Computed values

formula	symmetry	system	functional	remark	highest zone-center phonon [cm⁻¹]	measured
MoW4C4	I4/m, No. 87	lattice fixed to that of Ta4MoC4	DFT-r2SCAN	without LO-TO splitting	701	-
SnBrI3	P21, No. 4	under 3 GPa pressure	HSE06+D3(BJ)	doubtful; without LO-TO splitting	274	-
GaCuGe	F-43m, No. 216	-	DFT (LDA)	without LO-TO splitting	197	-
Ru3Ti2Zr	P4/mmm, No. 123	-	DFT-PBEsol	without LO-TO splitting	345	-
AlGa3As4	Cm, No. 8	-	DFT-r2SCAN	without LO-TO splitting	355	-
Sc2GeN	P63/mmc, No. 194	-	MACE-MPA-0 (machine-learned potential)	without LO-TO splitting	414	-
GaIr2Sc	Fm-3m, No. 225	biaxially strained by -2% in the (110) plane	DFT-r2SCAN	without LO-TO splitting	312	-
MgTi2C	R3m	-	DFT-PBEsol	without LO-TO splitting	655	-
NbMo	Cmmm	-	DFT-PBEsol	without LO-TO splitting	252	-
Sn3SiGe4	Amm2	-	GFN1-xTB (tight binding)	without LO-TO splitting	354	-
Cd2Au2Ba3As4	P-3m1, No. 164	lattice fixed to that of Ba3Au2Zn2As4	DFT-PBEsol	without LO-TO splitting	179	-
ZrHfCa2SbP3	Pm, No. 6	biaxially strained by -1% in the (001) plane	DFT-r2SCAN	without LO-TO splitting	320	-
zinc aluminum selenide	P-42m, No. 111	+0.75% uniaxial strain parallel to [110]	PBEsol+U	without LO-TO splitting	400	-
barium pernitride	C2/c, No. 15	lattice fixed to that of RaN2	PET-MAD-S 1.6 (machine-learned potential)	without LO-TO splitting	1571	-
cadmium cyanamide	I-42d, No. 122	-	DFT-PBEsol	without LO-TO splitting	2062	-
Pb2HgO2I2	C2/m	-	DFT (LDA)	without LO-TO splitting	503	-
Rh2Mo	Immm, No. 71	-	DFT-HSE06	without LO-TO splitting	224	-
InCuAg	I4mm, No. 107	-	DFT-PBEsol	without LO-TO splitting	164	-
Pd8NbTa3	C2/m, No. 12	-	DFT-r2SCAN	without LO-TO splitting	211	-
scheelite-type barium tungstate	-	starting from the I41/a structure	DFT-PBEsol	without LO-TO splitting	916	highest zone-centre phonon 926 cm⁻¹ (scheelite, single crystal, 300 K, Raman scattering)
Ga2AlBAs4	P-42m	-	DFT-r2SCAN	without LO-TO splitting	523	-
CaCdNH	P63mc	-	DFT-r2SCAN	without LO-TO splitting	1416	-
In4AsPBi2	I-4, No. 82	biaxially strained by +1.5% in the (001) plane	DFT-PBEsol	without LO-TO splitting	286	-
Nb5Mo3	P4/mmm	-	HSE12s	without LO-TO splitting	259	-
Ta3W2Nb	P4/mmm	-	SevenNet-l3i5 (machine-learned potential)	without LO-TO splitting	188	-
Ag3InCu2Sn2	Amm2	-	DFT-PBEsol	without LO-TO splitting	170	-
Pt3ZnY2	R-3m, No. 166	-	HISS	without LO-TO splitting	249	-
CoAu2AgIn	P3m1	-	PET-OMat-S (machine-learned potential)	without LO-TO splitting	187	-
Al2Ga2As3Sb	Cmm2, No. 35	+2% uniaxial strain parallel to [010]	DFT-HSE06	without LO-TO splitting	360	-
Al9Cu2Sr	P6/mmm, No. 191	-	DFT-PBEsol	without LO-TO splitting	434	-
Ba4Se2BrCl3	Cm, No. 8	-	DFT-PBEsol	without LO-TO splitting	178	-
AgCoTi4	P4/mmm, No. 123	-	EAM (force field)	doubtful: it relaxed to a cell whose proportions differ from the given one's by over 8%; without LO-TO splitting	285	-